DFT results

InGa2Al2P5 (Imm2, orthorhombic) | PET-OMAD-S (machine-learned potential) | formation energy: -0.42 eV per atom
SnCaZn2Hf4O12 (Immm) | DFT (PBEsol) | formation energy: -2.83 eV per atom
CdZnAl4O8 (F-43m, cubic) | MACE-MPA-0 (machine-learned potential) | formation energy: -2.67 eV per atom
Zr2TaAu (Ama2, orthorhombic) | PET-MAD-S 1.6 (machine-learned potential) | formation energy: -0.24 eV per atom
BaAg2TiSe4 (I222, orthorhombic) | DFT (PBEsol) | formation energy: -0.92 eV per atom
SnPb5Cd2Se2Te6 (Fmmm, orthorhombic) | optB88-vdW (remark: doubtful: it includes the strain energy of another functional's geometry) | formation energy: -0.39 eV per atom
SnPb3Si4C5Ge3 (Pm) | MACE-MPA-0 (machine-learned potential) | formation energy: 0.58 eV per atom
CoNiGeSi (Pmc21) | DFT (PBE) (remark: doubtful: it includes the strain energy of another functional's geometry) | formation energy: -0.28 eV per atom
Cs2SiCl5F (I4mm, tetragonal) | r2SCAN meta-GGA | formation energy: -2.06 eV per atom
Ga2InAsSb2 (I-4m2, tetragonal) | MACE-MPA-0 (machine-learned potential) | formation energy: 0.05 eV per atom
φ-AgIn2 | PW91 (remark: doubtful: it includes the strain energy of another functional's geometry) | formation energy: -0.03 eV per atom
Bi3Se4 (R-3m) | PBE+D3 | formation energy: -0.33 eV per atom; vs experiment: formation enthalpy -204.5 kJ/mol (powder, 298 K, EMF of concentration cells)